Computed values

With DFT (r2SCAN), we obtain for Sn3CdZn2Sr3Ba3 (space group Imm2, No. 44) a formation energy of -0.55 eV per atom.
With MACE-MPA-0 (machine-learned potential), we obtain for AuCu3-type Tl3Y (space group Pm-3m, No. 221) a highest zone-centre vibration of the computed cell of 109.5 cm⁻¹.
With DFT (PBEsol), we obtain for Ti6CrOsRu4 (space group Immm) a density of 9.210 g/cm³, a mean distance to the nearest neighbour of 2.617 Å, a lattice constant a of 4.302 Å, a lattice constant b of 6.068 Å, a lattice constant c of 12.90 Å and a mean distance from the Ti site to its 14 nearest neighbours of 2.806 Å.
With DFT (r2SCAN), we obtain for GaIn4Sb5 (space group R-3m, No. 166) (under an applied pressure of 1 GPa) a volume of 26.8 Å³ per atom.
Calculations on SiI3At (space group Pmn21, No. 31) (under an applied pressure of 6 GPa) with r2SCAN+D3(BJ) yield a volume of 32.6 Å³ per atom.
With DFT (r2SCAN), we obtain for Ti2Si2O7 (space group C2/m, No. 12) ([010] axis strained uniaxially by +0.75%) (remark: doubtful: it relaxed to a cell whose proportions differ from the given one's by over 8%) a net magnetic moment of 0.18 μB per atom.
Calculations on Bi6TeO12 (space group R-3, No. 148) with DFT (PBEsol) yield an elastic constant C13 of 75.62 GPa, an elastic constant C33 of 210.8 GPa, an elastic constant C44 of 28.44 GPa, a Poisson's ratio (Hill average) of 0.369, a longitudinal speed of sound in a polycrystal of 3.969 km/s and a transverse speed of sound in a polycrystal of 1.810 km/s.
Calculations on MoCoCu2 (space group P4/mmm) (on the lattice of MoCoNi2) with MS1 yield a density of states within about 0.2 eV of the Fermi level of 1.077 states/eV per atom, a mean Fermi velocity of 2.230 10⁵ m/s, a spin polarisation near the Fermi level of 28.23 % and a largest spin moment on one atom of 1.852 μB.
With SCAN+rVV10, we obtain for SnVS2Se2 (space group C2/m, No. 12) a theoretical band gap of 0.00 eV.
With r2SCAN+D3(BJ), we obtain for MoW2S2Se2Te2 (space group P3m1, No. 156) an onset of strong absorption (10 per μm) of 1.471 eV, a reflectance at 589 nm of 36.80 %, a refractive index at 589 nm of 3.826, an extinction coefficient at 589 nm of 0.961, a refractive index at 193 nm of 1.777 and an extinction coefficient at 193 nm of 2.006.
Calculations on ZrTeFI (space group Pm, No. 6) with HSE06+D3 yield an energy relative to the R3m order with 40% unlike pairs of 13.58 meV/atom.
With r2SCAN+rVV10, we obtain for Sn3S5Se (space group R3, No. 146) a formation energy of -0.55 eV per atom.
With DFT (PBEsol), we obtain for HfAg2TeO6 (space group Fm-3m, No. 225) a hole mass (harmonic mean over directions) of 1.873 m_e.
Calculations on MnCsBr3 (space group P63/mmc, No. 194) (under biaxial strain of +2% in the (0001) plane) with DFT (r2SCAN) (remark: not the ground state) yield a mean electron effective mass of 1.52 electron masses.
With WC, we obtain for HfMgO3 (space group P4mm, No. 99) a mean electron effective mass of 0.40 electron masses.
With DFT (PBEsol), we obtain for FeAlAg2Cl6I2 (space group P1, No. 1) (FM spin arrangement) a formation energy of -0.84 eV per atom.
Calculations on Re2NbS3Se3 (space group P3m1, No. 156) with PET-OMat-S (machine-learned potential) (remark: doubtful: it includes the strain energy of another functional's geometry) yield a formation energy of -0.42 eV per atom.
Calculations on TiAu6Sn (space group C2/m) with DFT (PBEsol) yield a formation energy of -0.21 eV per atom.
Calculations on NaMg3CdP3 (space group Pmm2) with DFT (r2SCAN) yield a theoretical smallest direct gap of 1.574 eV.
With DFT (r2SCAN), we obtain for CdSnPbSe3 (space group Imm2, No. 44) a density of 6.994 g/cm³, a mean distance to the nearest neighbour of 2.882 Å, a lattice constant a of 4.194 Å, a lattice constant b of 6.049 Å, a lattice constant c of 12.64 Å and a mean distance from the Cd site to its 6 nearest neighbours of 2.905 Å.
With DFT (LDA), we obtain for TiSe3 (space group Cmcm, No. 63) a density of states within about 0.2 eV of the Fermi level of 0.180 states/eV per atom.
With BEEF-vdW, we obtain for SnPb2O4 (space group Pmc21) a theoretical smallest direct gap of 0.628 eV.
With SevenNet-0 (machine-learned potential), we obtain for Ga2Pd5Sr (space group Immm, No. 71) (under biaxial strain of +2.4% in the (100) plane) an energy relative to the unstrained cell of 7.613 meV/atom and a mean in-plane stress, positive in tension of 2.630 GPa.
Calculations on TaTiGe2Si2 (space group F222, No. 22) with DFT (PBEsol) yield a volume of 14.8 Å³ per atom.
With OFR2, we obtain for C (space group I4/mmm, No. 139) a density of states within about 0.2 eV of the Fermi level of 0.410 states/eV per atom and a mean Fermi velocity of 7.833 10⁵ m/s.
With rMS-RPBEl, we obtain for CaMoS4 (space group I41/a) a theoretical smallest direct gap of 0.855 eV.
With hybrid DFT (HSE06), we obtain for InBi2S4I (space group C2/m, No. 12) a theoretical band gap of 2.06 eV.
With DFT (PBEsol), we obtain for IrGa6TeSe (space group P-62c, No. 190) a theoretical band gap of 0.00 eV.
Calculations on CoRuCaO6 (space group P-31m, No. 162) with DFT (PBEsol) yield a density of states within about 0.4 eV of the Fermi level of 0.582 states/eV per atom, a spin polarisation near the Fermi level of -29.55 % and a largest spin moment on one atom of 1.106 μB.
Calculations on GeI3 (space group R-3) (-3% biaxial strain in the (10-10) plane) with PET-OMAD-S+D3(BJ) (machine-learned potential) yield an energy relative to the unstrained cell of 6.604 meV/atom and a mean in-plane stress, positive in tension of -1.028 GPa.
With WC, we obtain for NiMnBaP2 (space group I-4m2, No. 119) (sheared by +4.5% between the [001] and [100] axes) a density of states within about 0.2 eV of the Fermi level of 0.547 states/eV per atom.
With hybrid DFT (HSE06), we obtain for MnPd (space group P4/mmm) (at 6 GPa) (remark: not the ground state) a volume of 14.9 Å³ per atom. Experimentally, MnPd (P4/mmm) at ambient pressure has a volume of 14.84 Å³/atom (diffraction).